Calculated properties

W2Mo2Se7Te (P3m1), neutral W vacancy (site 2 of 2), 36-atom cell, from the pure elements
functional: PBE+D3(BJ)
defect formation energy: 4.88 eV

MgZn₃Si₄N₈ (P1)
functional: GGA-PBEsol
hole mass (harmonic mean over directions): 1.149 m_e
energy of mixing from MgSiN2 and ZnSiN2 in the Pna21 structure: -0.778 meV/atom

In4GaAs5 (Cm), neutral As vacancy (site 2 of 5), 30-atom cell, from the pure elements
functional: GGA-PBE
remark: doubtful: it includes the strain energy of another functional's geometry
defect formation energy: 1.69 eV

GaAlNAs (P3m1), under -1% of biaxial strain in the (0001) plane (on the ordered crystal's own axes)
functional: revTPSS
density of states within about 0.4 eV of the Fermi level: 0.146 states/eV per atom

AlBN₂, 2D sheet
functional: PET-OMat-S (machine-learned potential)
highest zone-centre vibration of the computed cell: 1257 cm⁻¹

In₂PSb (P3m1)
functional: GGA-PBE
remark: doubtful
shear modulus (Hill average): 21.84 GPa
Young's modulus (Hill average): 56.34 GPa
elastic constant C11: 74.55 GPa
elastic constant C12: 33.04 GPa
elastic constant C13: 23.44 GPa
elastic constant C33: 92.94 GPa

MoN(101̄0) surface (P6₃/mmc), 9.9 Å thin film
functional: r²SCAN
theoretical band gap: 0.00 eV
lab value: bulk MoN (P63mc): band gap = 0 eV (a metal, no gap)

MoCr₂Si₆ (C222), vanadium substitutional on molybdenum, 1 in every 4 substituted
functional: GGA-PBE
substitution energy: -0.18 eV

TiNbGe₂(010) surface (Cmmm), 9.4 Å thin film
functional: PET-OMAD-S (machine-learned potential)
surface energy: 1.13 J/m²

TaNbC₂(112̄0) surface (R3̄m), 4.7 Å thin film
functional: r²SCAN
work function: 4.04 eV

W₂MoGeSi₅ (Cm)
functional: PET-MAD-S 1.6 (machine-learned potential)
lowest optical phonon at the zone centre (negative if imaginary): 159.7 cm⁻¹

RuP, (100) film, about 8 Å thick, with As for the outermost P
functional: LDA
density of states within about 0.2 eV of the Fermi level: 0.790 states/eV per atom

W₃Mo₂(100) surface (C2/m), 6.4 Å thin film
functional: PET-OMAD-S (machine-learned potential)
surface energy: 3.67 J/m²

BiSbO₂Br₂, 2D sheet
functional: r²SCAN
mean distance to the nearest neighbour: 2.529 Å
height between the outermost atoms: 5.756 Å
lattice constant a: 5.438 Å
lattice constant b: 5.457 Å
mean distance from Bi to its 4 nearest neighbours: 2.391 Å
mean distance from Sb to its 4 nearest neighbours: 2.191 Å

β-CdH₂O₂, 2D sheet, 4-layer
functional: optB88-vdW
electron affinity: 2.71 eV

Si₄Ge₃C (P4̄3m), neutral germanium monovacancy, simulation box of 32 atoms
functional: LDA
density of states within about 0.4 eV of the Fermi level: 0.234 states/eV per atom

4H-SiC(101̄0) surface, 5.4 Å thick hydrogen-passivated film
functional: GGA-PBEsol
electron affinity: 1.82 eV

BiSbSeTe₂ (R3m), 2D sheet, thickness 1 layer
functional: PBE+D3(BJ)
remark: doubtful
ionization potential: 5.52 eV

orthorhombic GeS, 2D sheet, 4-layer
functional: vdW-DF-cx
electron affinity: 3.69 eV
lab value: GeS (Pnma): electron affinity = 4.11 eV (photoemission ionisation energy minus band gap)

Y₄As₃F₃ (P2/m), oxygen substitutional on fluorine (2-fold site), x_O = 16.7%
functional: GGA-PBE
lattice constant a: 5.991 Å
lattice constant b: 4.417 Å
lattice constant c: 8.868 Å
mean distance from the doped site to its 2 nearest neighbours: 1.993 Å
change in volume per atom: -0.778 %

HfRe₂ (P6₃/mmc)
functional: GGA-PBEsol
volume: 16.8 Å³ per atom

MgCd₂SeTe₂ (P3m1), iodine substitutional on tellurium (next to 4 Cd), 1 in every 8 substituted
functional: r²SCAN
lattice constant a: 4.510 Å
lattice constant c: 11.26 Å
mean distance from the doped site to its 4 nearest neighbours: 3.047 Å
change in volume per atom: 2.460 %

TaNbP₂(110) surface (Pmm2), 3.5 Å thin film
functional: PET-OMAD-S (machine-learned potential)
surface energy: 2.42 J/m²

RuNiSi4 (P4/mmm), Mn substituting for Ru, 1 in 4
functional: MACE-MPA-0 (machine-learned potential)
remark: doubtful: it relaxed to a cell whose proportions differ from the given one's by over 8%
substitution energy: 0.47 eV